Compound & Symmetry & Functional & Remark & Volume [Å³ per atom] & experiment \\
\hline
CoCu$_{4}$ & C2/m, monoclinic & DFT (PBEsol) & - & 11.1 & - \\
SeTeW & Pnnm, orthorhombic & rev-vdW-DF2 & - & 23.1 & - \\
ordered Cs$_{0.875}$K$_{0.125}$F & Fm$\bar{3}$m, cubic & DFT (PBEsol) & - & 25.5 & - \\
ordered Zr$_{0.5}$Ti$_{0.5}$Ge$_{0.5}$Si$_{1.5}$ & C2, monoclinic & r2SCAN meta-GGA & - & 15.8 & - \\
Mg$_{4}$S$_{3}$Te$_{3}$Zn$_{2}$ & Cm, monoclinic & vdW-DF-C09 & - & 26.4 & - \\
MoTaW$_{2}$ & Cmm2, orthorhombic & EAM (force field) & - & 16.3 & - \\
Zn & Cmcm & PET-MAD-S 1.6 (machine-learned potential) & doubtful: it relaxed to a cell whose proportions differ from the given one's by over 8% & 15.1 & Zn (P63/mmc): volume 15.21 Å³/atom (diffraction) \\
Ba$_{2}$O$_{9}$Sn$_{3}$Sr & P$\bar{3}$m1, trigonal & DFT (PBE) & - & 14.3 & - \\
ordered SrSe$_{0.75}$S$_{0.25}$ & Pm$\bar{3}$m, cubic & PET-OMat-S+D3(BJ) (machine-learned potential) & - & 29.3 & - \\
ordered Al$_{0.75}$Ga$_{0.25}$Sb & P$\bar{4}$3m, cubic & revPBE & - & 30.6 & - \\
AuZn & P63/mmc & DFT (PBE) & - & 19.2 & AuZn (Pm-3m): volume 15.58 Å³/atom (diffraction) \\
NaAgTaSbO6 & R3 & DFT (PBE) & - & 12.2 & - \\
InGaS2 & P63mc & SevenNet-0+D3(BJ) (machine-learned potential) & - & 24.0 & - \\
AgCuIn$_{6}$ & C2/m, monoclinic & DFT (PBE) & - & 25.4 & - \\
ordered HgTe$_{0.75}$S$_{0.25}$ & P$\bar{4}$3m, cubic & DFT (PBEsol) & - & 32.2 & - \\
AuIn$_{3}$Sn & Cm, monoclinic & MACE-MPA-0 (machine-learned potential) & - & 25.5 & - \\
Al$_{3}$EuGa & I4mm, tetragonal & PET-OMat-S (machine-learned potential) & - & 20.8 & - \\
GaO$_{8}$P$_{2}$Sc & P$\bar{4}$, tetragonal & DFT (PBE) & - & 16.6 & - \\
defect chalcopyrite CdGa2Se4 & I-4 & PET-OMAD-S+D3(BJ) (machine-learned potential) & - & 24.1 & volume 25.28 Å³/atom (diffraction) \\
AsB$_{6}$N$_{3}$P$_{2}$ & P31m, trigonal & DFT (PBE) & - & 9.2 & - \\
Sc2In2GaN5 & Cm & r2SCAN meta-GGA & - & 11.5 & - \\
ordered Sn$_{0.5}$Ge$_{0.5}$Sb$_{2}$Te$_{4}$ & P2/m, monoclinic & rev-vdW-DF2 & - & 32.1 & - \\
ordered PbZr$_{0.5}$Ti$_{0.5}$O$_{3}$ & Amm2, orthorhombic & DFT (PBEsol) & - & 13.5 & - \\
PdRu$_{3}$ & Pm$\bar{3}$m, cubic & PET-OMAD-S (machine-learned potential) & - & 13.6 & - \\